Computed values

compound, symmetry, theory, volume [Å³ per atom], measured
MgWO4, "P-1, #2", r²SCAN, 16.7, MgWO4 (P2/c): volume = 11.00 Å³/atom (diffraction)
CuZnO2, P-4m2, r2SCAN+U, 10.9, -
AgHgInS3, "C2221, #20", r2SCAN+rVV10, 24.2, -
Li4IrGa2, "R-3m, #166", r²SCAN, 14.6, -
Ta3O, "R-3c, #167", r²SCAN, 14.7, -
SrLaOs2Ir2Si4, C222, r²SCAN, 17.9, -
Pb2TiPoO6, "R3m, #160", HSE, 15.1, -
CsNdO2, "P63/mmc, #194", r2SCAN+rVV10, 19.9, volume = 20.03 Å³/atom (diffraction)
ordered Ge0.8Si0.2Te, "R3m, #160", r2SCAN+rVV10, 26.6, -
SbTe, P-3m1, optB86b-vdW, 32.3, -
PtRe2O6, P-31m, r²SCAN, 10.5, -
CdInPS, "R3m, #160", HSE, 25.6, -
Sc2O2Te, "I4/mmm, #139", r²SCAN, 16.2, -
MnO, I-4m2, r²SCAN, 12.8, MnO (Fm-3m): volume = 11.02 Å³/atom (diffraction)
As2S3, "Pna21, #33", r2SCAN+rVV10, 25.0, As2S3 (P21/c): volume = 23.38 Å³/atom (diffraction)
TiTaCoNi, F-43m, r²SCAN, 13.9, -
In7Ir9S24, "R3, #146", r2SCAN+rVV10, 18.7, -
Ca4DyO5, "P63/mmc, #194", r²SCAN, 13.8, -
Nb2Si3Sb, "P4mm, #99", GGA-PBEsol, 16.6, -
NdAg2Zn2(AsO4)3, "I41/acd, #142", r²SCAN, 12.3, -
LaGeAsO6, "P312, #149", r²SCAN, 12.3, -
Ga2Al4Sb3As3, "I-42d, #122", r2SCAN+rVV10, 25.6, -
Rb5ErBr8, C2/m, r2SCAN+rVV10, 40.5, -
V2O, "P42/mnm, #136", r²SCAN, 11.2, -
Tl2HgS4, "I-42d, #122", r2SCAN+rVV10, 26.9, -
CsInSi7Te12, "P1, #1", HSE, 47.7, -
DyMg2Rh3, "P-3m1, #164", GGA-PBEsol, 16.1, -
Li4CuAgSb2, "I-42d, #122", r2SCAN+rVV10, 16.6, -
ordered Hf0.5Ti0.5O2, "P2/c, #13", r²SCAN, 11.1, -
DyZnGa, P63mc, r²SCAN, 19.7, -
In3SiS4, I-43m, r²SCAN, 23.7, -
PbGeTeSe, "R3m, #160", r2SCAN+rVV10, 28.4, -